formula	space group	functional	volume [Å³ per atom]	observed
CsCuFeF$_6$	P4$_1$	r2SCAN meta-GGA	15.6	-
α-BBO (BaB$_2$O$_4$)	-	r2SCAN+rVV10	13.8	volume 14.01 Å³/atom (298 K, diffraction)